Computed values

Formula & Space group & System & Method & Calculated band gap [eV] & measured \\
\hline
ordered Mg$_{0.5}$Cd$_{0.5}$Si$_{0.5}$Ge$_{0.5}$O$_{3}$ & R3, #146 & biaxially strained by +0.75% in the (0001) plane & HSE06@PBE & 4.33 & - \\
Pt2Ru2GeSi3 & Pm & +3% biaxial strain in the (001) plane & revPBE & 0.00 & - \\
beta-Si$_{3}$N$_{4}$ & - & - & HSE06@PBE & 5.79 & Si3N4 (amorphous): band gap = 5.0 eV (stoichiometric) \\
W3MoS8 & Pmm2 & -1.2% biaxial strain in the (010) plane & GW (G0W0@PBE) & 1.28 & Mo0.25W0.75S2 (alloy, P63/mmc): band gap = 2.27 eV (1 layer, 300 K, scanning tunnelling spectroscopy) \\
Cu2 Ge1 Te4 Zn1 & I$\bar{4}$2m, #121 & biaxially strained by +2% in the (100) plane & GGA-PBEsol & 0.00 & - \\
ordered NbS$_{1.5}$Te$_{0.5}$ & Imm2, #44 & - & PBE+D3(BJ) & 0.00 & - \\
berlinite-type GaPO$_{4}$ & - & - & HSE03 & 6.05 & band gap = 7.1 eV \\
Nb1 O4 Y1 & P$\bar{4}$m2, #115 & at a pressure of 1.5 GPa & HSE06@PBE & 3.86 & Nb1 O4 Y1 (C2/c) at ambient pressure: band gap = 4.1 eV \\